First-principles data

As measured, LiC (Immm) has a volume of 11.99 Å³/atom (diffraction).
Task: estimate the DFT (PBEsol) result for LiC (P6̄m2).
Answer: volume 7.8 Å^3/atom

Task: estimate the WC result for Sc₄AlN₅ (I4/m) (+0.75% uniaxial strain along [001]).
Answer: computed minimum direct energy gap 1.095 eV